DFT results

At the hybrid DFT (HSE06) level, a V_Cs⁰ center (site 1 of 2) in ThBaCs2S4 [P2/m] (32-atom supercell) shows a theoretical widest gap near the Fermi level of 3.173 eV, a theoretical gap between filled and empty levels of 0.000 eV and a largest spin moment on one atom of 0.066 μB. According to HSE12, TiK2As2 [Ibam] has a theoretical widest gap near the Fermi level of 1.164 eV and a theoretical gap between filled and empty levels of 1.164 eV. At the DSH level, a V_Mg⁰ center in SnIn2MgO6 [R3] (40-atom supercell) shows a theoretical widest gap near the Fermi level of 1.518 eV, a net spin moment of the cell of 2 μB and a largest spin moment on one atom of 0.524 μB. At the RS-DDH level, YNa2KI6 [R3] shows a theoretical widest gap near the Fermi level of 5.440 eV and a theoretical gap between filled and empty levels of 5.440 eV. According to DD-RSH-CAM, an As_Se center (site 1 of 3) in Cs2GeSe3 [C2/m] (on 1 of 18 sublattice sites) has a theoretical widest gap near the Fermi level of 2.752 eV, a theoretical gap between filled and empty levels of 2.752 eV, a net spin moment of the cell of 1 μB and a largest spin moment on one atom of 0.407 μB. In experiments on La7Rh3 (P63mc), the band gap is 0 eV (D10_2, a metal, no gap). According to PBE0, La7Rh3 [P63mc] (remark: doubtful) has a theoretical widest gap near the Fermi level of 0.614 eV and a theoretical gap between filled and empty levels of 0.614 eV. At the DD-PBE0 level, SnZn2Se4 [I-42m] shows a theoretical widest gap near the Fermi level of 2.032 eV and a theoretical gap between filled and empty levels of 2.032 eV. At the r2SCAN+D3(BJ) level, an In_Cd center (next to 1 S, 2 Se and 1 Te) in Cd6SSe4Te [P1] (on 1 of 18 sublattice sites) shows a theoretical widest gap near the Fermi level of 0.968 eV and a theoretical gap between filled and empty levels of 0.000 eV. According to DFT (PBEsol), LaSrAsSe [R3m] has a theoretical widest gap near the Fermi level of 0.701 eV and a theoretical gap between filled and empty levels of 0.701 eV. At the M06-SX level, Sn2SrTe3 [Pmc21] shows a theoretical widest gap near the Fermi level of 1.030 eV and a theoretical gap between filled and empty levels of 1.030 eV. According to r2SCAN+rVV10, Si substituting for As in InGa3P3As [R3m] (1 in 4) (remark: doubtful: the moment doesn't fit the electron count, so bands are partly filled on this k-mesh) has a theoretical widest gap near the Fermi level of 0.389 eV and a theoretical gap between filled and empty levels of 0.000 eV. According to evGW0@PBEsol, MgSc2GeO6 [R3] has a theoretical widest gap near the Fermi level of 6.837 eV and a theoretical gap between filled and empty levels of 6.837 eV. Experimentally, Al0.5In0.5P (alloy, F-43m) has a smallest direct gap of 2.69 eV (film, 5 K). According to DFT (LDA), a neutral F interstitial in InAlP2 [Cm] (36-atom cell) has a theoretical widest gap near the Fermi level of 1.510 eV and a theoretical gap between filled and empty levels of 0.000 eV. According to r2SCAN0, a V_O⁰ center (site 6 of 6) in AlInCd3O6 [R3m] (33-atom supercell) has a theoretical widest gap near the Fermi level of 2.025 eV and a theoretical gap between filled and empty levels of 2.025 eV. At the r2SCANh level, GaAgSTe [Cc] shows a theoretical widest gap near the Fermi level of 1.665 eV and a theoretical gap between filled and empty levels of 1.665 eV. According to HISS, a v_Br⁰ center (next to 3 V) in a sheet of CdV2Br6 (27-atom supercell) (remark: not the ground state; doubtful) has a theoretical widest gap near the Fermi level of 2.197 eV.